* CsHf3ZrN5 [Pm], no spin: r2SCAN+rVV10 volume 18.2 Å³/atom
* Cs₂NbVO₆ [P2₁]: HSE06 theoretical least direct gap 4.64 eV
* Ac₂Pt [Fd3̄m]: r2SCAN theoretical band gap 0.00 eV
* Ru₂Ir₂B [P6₃/mmc], (0001)-oriented surface: RPBE adsorption energy of N by RPBE 0.22 eV, adsorption energy of O by RPBE 0.97 eV, adsorption energy of N less that of O by RPBE -0.75 eV
* Ag on H-terminated InP(110): our DFT code (r2SCAN) electron barrier 0.0418 eV
* LaTbNi2Si4 [Amm2]: r2SCAN density 6.37 g/cm³, energy above competing phases 60 meV/atom, states at Fermi level 0.48 per eV per atom
* BaLa2O4 [Fd-3m]: r2SCAN formation energy -3.41 eV/atom
* Cd-doped (10^16.1 cm⁻³) GaAs alloyed with 25% AlAs and grown at 400 °C with an anion share of 0.5: VASP (PBEsol with hybrid band edges) log10 of the holes per cm³ 16.09, supersaturation -0.0801 eV
* RbTh₄As₅ [R3̄m], (0001)-oriented surface: PBE work function 1.09 eV
* CaThSi₃ [Cmcm], rich: Si: r2SCAN+rVV10 surface energy of the lowest termination of the easiest face where Si is richest 0.67 J/m², work function of the lowest termination of the easiest face where Si is richest 2.12 eV
* Pb₃(AsO₄)Br₃ [R3m]: r2SCAN electron effective mass 1.35 m_e
* Rb₂Na₂In₂O₃ [P1̄]: optB86b-vdW formation energy -1.22 eV/atom
* beryllium-doped GaSb with a dopant concentration of 10^17.8 cm⁻³, grown at 700 °C and anion share 1: our DFT code (r2SCAN) (remark: in holes, at the solubility limit) log10 of the doping limit per cm³ 20.65
* CsCaAs [P63/mmc]: r2SCAN+rVV10 theoretical band gap 0.66 eV
* LaIr2Ga2 [P4/nmm], (001) surface: PBE surface energy 1.35 J/m2
* La/3-layer MgS/Ge(110) heterostructure: our DFT code (LDA) electron barrier 0.394 eV, work of separation 1.43 J/m²
* Na3TbCl6 [R-3]: r2SCAN formation energy -2.32 eV/atom
* KMgCl₃ [P6₃/mmc]: r2SCAN+rVV10 density 2.27 g/cm³, cohesive energy 3.59 eV/atom [experiment: KMgCl3 (phase not stated): density = 2.2 g/cm³]
* GaN: GaN with 1 F, 1 N and 1 Si added, and 1 Ga removed, structure dc94a6: our DFT code (PBEsol) energy from the start -1.22 eV
* Li₃BiHS₄ [P6̄m2]: r2SCAN+rVV10 magnetic moment 0.00 μB/atom
* YThP₂ [R3̄m]: r2SCAN formation energy -1.81 eV/atom
* ErNiSi₃ [Cmmm]: r2SCAN volume 15.9 Å³/atom [experiment: volume = 16.12 Å³/atom (295 K, diffraction)]
* Ba2Sb [P63/mmc], (10-11) surface: r2SCAN+rVV10 work function 2.47 eV
* HfSn₂S₆ [P3̄1m]: HSE06 theoretical least direct gap 1.75 eV